Compound  Space group  System  Functional  Result  observed
tetragonal CoPt  P4/nmm  -  DFT (r2SCAN)  mean atomic volume 13.2 Å^3/atom  CoPt (P4/mmm): volume 13.34 Å³/atom (diffraction)
c-HfO2  -  (111) surface  DFT (r2SCAN)  surface energy per unit area 1.10 J m-2  -
orthorhombic Ni5Ga2N  Cmmm  -  DFT (r2SCAN)  ρ_calc 8.62 g cm⁻³; signed distance to the hull of all other phases (positive above) 119 meV per atom; cohesive energy 4.40 eV atom⁻¹; electronic DOS g(E_F) 0.55 per eV per atom  -
tetragonal ZrAl2Ge  I4/mmm  (001) surface  DFT (r2SCAN)  surface energy per unit area 1.27 J m-2  -